Task: estimate the PBE+D3(BJ) result for WReS4 [P-3m1].
Answer: volume 17 Å^3/atom

Q: What does optB88-vdW give for TaSSe [P63mc, no. 186]?
A: The volume is 21 Å^3/atom.

Task: estimate the DFT (PBEsol) result for Na2Zn2O3 [P43212, no. 96].
Answer: volume 13 Å^3/atom
In the lab, Na2Zn2O3 (P21/c) shows a volume of 12.91 Å³/atom (diffraction).

Q: What does MACE-MPA-0+D3(BJ) (machine-learned potential) give for Cs2TeI6 [Fm-3m] (+1% uniaxial strain along [111])?
A: The volume is 46 Å^3/atom.

Task: estimate the DFT (PBEsol) result for Hf2ZrO6 [I4/mmm, no. 139] (at 4 GPa).
Answer: volume 10 Å^3/atom

Q: What does revPBE give for Li4Au2PbSn [R3m, no. 160]?
A: The volume is 19 Å^3/atom.

Task: estimate the rigid-ion Morse (force field) result for tetragonal GeO2 (at 8 GPa).
Answer: volume 9 Å^3/atom
In experiments on GeO2 (P42/mnm) at ambient pressure, the volume is 9.22 Å³/atom (diffraction).

Task: estimate the DFT (PBEsol) result for TiNbV2N4 [P3m1] (-4.5% biaxial strain in the (0001) plane).
Answer: volume 11 Å^3/atom

Task: estimate the GFN1-xTB (tight binding) result for ZrS2 [Fm-3m, no. 225].
Answer: volume 20 Å^3/atom

Task: estimate the CHGNet 0.3.0 (machine-learned potential) result for calcite LuBO3 (+2% biaxial strain in the (0001) plane).
Answer: volume 11 Å^3/atom
When unstrained LuBO3 (R-3c) is measured, the volume is 11.31 Å³/atom (diffraction).

Task: estimate the GFN1-xTB (tight binding) result for Ti5SnN6 [C2/m, no. 12].
Answer: volume 9 Å^3/atom

Q: What does MACE-MPA-0 (machine-learned potential) give for W2MoO9 [Cmmm, no. 65] (+0.8% biaxial strain in the (100) plane)?
A: The volume is 16 Å^3/atom.

Q: What does GFN1-xTB (tight binding) give for TiS2 [P-3m1, no. 164] (-3% biaxial strain in the (0001) plane) (remark: doubtful: it relaxed to a cell whose proportions differ from the given one's by over 8%)?
A: The volume is 17 Å^3/atom.
Experimentally, unstrained TiS2 (P-3m1) has a volume of 18.96 Å³/atom (diffraction).

Q: What does MACE-MPA-0 (machine-learned potential) give for ScP2 [P6/mmm, no. 191]?
A: The volume is 17 Å^3/atom.

Task: estimate the MACE-MPA-0 (machine-learned potential) result for ordered Si0.5Ge0.5 [Cm, no. 8].
Answer: volume 22 Å^3/atom

Q: What does DFT (PBE) give for SrNbO3 [P4/mbm]?
A: The volume is 13 Å^3/atom.
When SrNbO3 (Pnma) is measured, the volume is 13.07 Å³/atom (diffraction).